First-principles data

Q: What does PET-OMAD-S (machine-learned potential) give for AlB2N3 (P63mc) (under 8 GPa)?
A: The mean lattice thermal conductivity at 300 K is 124.2 W/(m K), the lattice thermal conductivity across the c axis at 300 K is 147.1 W/(m K), the lattice thermal conductivity along the c axis at 300 K is 78.37 W/(m K) and the mean lattice thermal conductivity at 300 K with a single isotope of each element is 132.8 W/(m K).

Q: What does DFT-PBEsol give for Cu2Sb-type MnAlGe (under 10 GPa)?
A: The lowest optical phonon at the zone centre (negative if imaginary) is 134.8 cm⁻¹.

Task: estimate the DFT-r2SCAN result for Cd4Co (I4/m) ((001)-plane biaxial strain: +0.75%).
Answer: volume 18.9 Å³/atom

Experiment gives unstrained SnO2 (P42/mnm) a volume of 11.92 Å³/atom (diffraction).
Q: What does SevenNet-l3i5 (machine-learned potential) give for rutile SnO2 (P42/mnm) ((100)-plane biaxial strain: +2%)?
A: The volume is 12.8 Å³/atom.

Task: estimate the LAK result for Ti5C2N3 (P-6m2).
Answer: formation energy -0.97 eV/atom

Task: estimate the DFT-r2SCAN result for WRu5Si4 (P4/mmm) (remark: doubtful).
Answer: density of states within about 0.2 eV of the Fermi level 0.216 states/eV per atom

Task: estimate the DFT-PBEsol result for inverse Heusler Mn2RuSn (F-43m) ((111)-plane biaxial strain: -1%) (remark: doubtful).
Answer: calculated band gap 0.00 eV

Task: estimate the HLE16 result for Li2MgSnSe4 (P2/m) (remark: doubtful).
Answer: hole mass (harmonic mean over directions) 0.851 m_e

Measurements on unstrained SrRuO3 (Pnma) find a volume of 12.08 Å³/atom (diffraction).
Task: estimate the DFT-HSE06 result for tetragonal perovskite SrRuO3 (I4/mcm) ((110)-plane biaxial strain: -0.5%).
Answer: volume 11.9 Å³/atom

Q: What does DFT-HSE06 give for chalcopyrite ZnSnN2 ((001)-plane biaxial strain: -1%)?
A: The lattice constant a is 4.701 Å, the lattice constant c is 9.667 Å, the density is 6.594 g/cm³, the mean distance to the nearest neighbour is 2.055 Å, the shortest distance from N to its first shell of neighbours is 2.054 Å and the longest distance from N to its first shell of neighbours is 2.056 Å.

Q: What does EAM (force field) give for CoNi2Fe3 (C2/m) (remark: doubtful: the cell and its end members may not have kept one structure)?
A: The energy of mixing from NiFe and CoFe in the P4/mmm structure is 13.18 meV/atom.

Experiment gives CuAl2 (I4/mcm) a resistivity of 6.5 μΩ cm (295 K).
Task: estimate the DFT-PBEsol result for CuAl2 (P2/m).
Answer: resistivity at 300 K 6.3 μΩ cm

Task: estimate the DFT (LDA) result for TiGaAl (P-6m2).
Answer: formation energy -0.35 eV/atom

Q: What does DFT-r2SCAN give for LaIr2Ga2 (I4/mmm)?
A: The lattice constant a is 4.305 Å, the lattice constant c is 10.16 Å, the density is 11.69 g/cm³ and the mean distance to the nearest neighbour is 2.644 Å.

Q: What does DFT-HSE06 give for NaMgZnBO3Br2 (R3) (remark: without LO-TO splitting)?
A: The highest zone-center phonon is 1299 cm-1.

Q: What does DFT-r2SCAN give for CrZnAl2 (I-4m2) (keeping the WZnAl2 lattice)?
A: The mean distance to the nearest neighbour is 2.618 Å and the mean distance from the Cr site to its 12 nearest neighbours is 2.746 Å.